tetragonal AgMg2AlS4 (I-42m) / hybrid DFT (HSE06) / calculated min. direct gap 3.73 eV / calculated band gap with SOC 3.51 eV / volumetric mass density 2.93 g/cm3 / E_hull (compound itself excluded from the hull) 2 meV/atom
orthorhombic BaGe2O5 (Cmce) / hybrid DFT (HSE06) / calculated min. direct gap 3.91 eV / calculated band gap with SOC 3.91 eV
orthorhombic Cs2SnAs2 (Ibam) / hybrid DFT (HSE06) / calculated min. direct gap 2.01 eV
NaAlP2S6 (Fdd2) / hybrid DFT (HSE06) / calculated min. direct gap 3.78 eV
SbSeBr (Pnma) / HSE06+D3 / calculated min. direct gap 2.13 eV / volumetric mass density 5.73 g/cm3 / E_hull (compound itself excluded from the hull) -28 meV/atom; vs lab value: density 5.57 g/cm³ (298 K, X-ray)
tetragonal Li2HgGeO4 (I-42m) / hybrid DFT (HSE06) / calculated min. direct gap 3.12 eV / calculated band gap with SOC 2.58 eV / volumetric mass density 6.15 g/cm3 / E_hull (compound itself excluded from the hull) 16 meV/atom
Gd4Mo4O11 (Pbam) / DFT (r2SCAN) / calculated min. direct gap 0.30 eV
monoclinic SrPbO2 (P21/m) / hybrid DFT (HSE06) / calculated min. direct gap 3.32 eV
orthorhombic Al4CO4 (Cmc21) / hybrid DFT (HSE06) / calculated min. direct gap 5.29 eV / volumetric mass density 2.74 g/cm3 / E_hull (compound itself excluded from the hull) -14 meV/atom
tetragonal ordered CdSn0.5Si0.5As2 (I-4) / hybrid DFT (HSE06) / calculated min. direct gap 0.84 eV / volumetric mass density 5.33 g/cm3 / E_hull (compound itself excluded from the hull) 3 meV/atom
monoclinic Mg4Mo2O9 (C2/c) / HSEsol / calculated min. direct gap 1.81 eV / calculated band gap with SOC 1.74 eV / volumetric mass density 4.62 g/cm3 / E_hull (compound itself excluded from the hull) 51 meV/atom
trigonal YSc2N3 (P-3m1) / hybrid DFT (HSE06) / calculated min. direct gap 1.76 eV / volumetric mass density 4.94 g/cm3 / E_hull (compound itself excluded from the hull) 54 meV/atom
monoclinic TlAgCd2Se4 (Cm) / hybrid DFT (HSE06) / calculated min. direct gap 0.08 eV
rhombohedral PbHf(BO3)2 (R-3) / hybrid DFT (HSE06) / calculated min. direct gap 5.77 eV
cubic Li3NbS4 (P-43m) / hybrid DFT (HSE06) / calculated min. direct gap 4.13 eV / calculated band gap with SOC 3.83 eV / volumetric mass density 1.79 g/cm3 / E_hull (compound itself excluded from the hull) 31 meV/atom; vs lab value: Li3NbS4 (rock salt): density 2.92 g/cm³ (powder, mechanochemically prepared, may contain amorphous phase, gas pycnometry)
1T-ZrSe2 (P-3m1) / hybrid DFT (HSE06) / calculated min. direct gap 1.77 eV; vs lab value: smallest direct gap 1.61 eV
NaBiO2 (C2/c) / hybrid DFT (HSE06) / calculated min. direct gap 2.19 eV / calculated band gap with SOC 2.21 eV / volumetric mass density 6.92 g/cm3 / E_hull (compound itself excluded from the hull) -5 meV/atom
rhombohedral Zn2Sc2O5 (R3m) / hybrid DFT (HSE06) / calculated min. direct gap 4.25 eV / volumetric mass density 4.54 g/cm3 / E_hull (compound itself excluded from the hull) 100 meV/atom
spinel Y2MgTe4 / hybrid DFT (HSE06) / calculated min. direct gap 1.30 eV
CuAu-ordered In0.5Al0.5As / hybrid DFT (HSE06) / calculated min. direct gap 1.46 eV / calculated band gap with SOC 1.35 eV / volumetric mass density 4.75 g/cm3 / E_hull (compound itself excluded from the hull) 14 meV/atom
monoclinic PtSeO4 (C2/c) / hybrid DFT (HSE06) / calculated min. direct gap 3.36 eV
monoclinic GePN3 (P21) / hybrid DFT (HSE06) / calculated min. direct gap 5.52 eV / calculated band gap with SOC 5.47 eV / volumetric mass density 4.04 g/cm3 / E_hull (compound itself excluded from the hull) 29 meV/atom
trigonal Ga4Al2O9 (P-3c1) / hybrid DFT (HSE06) / calculated min. direct gap 5.70 eV
spinel CuIn5S8 / hybrid DFT (HSE06) / calculated min. direct gap 1.25 eV; vs lab value: CuIn5S8 (alloy, Fd-3m): smallest direct gap 1.62 eV (300 K, photoresponse edge of a surface barrier)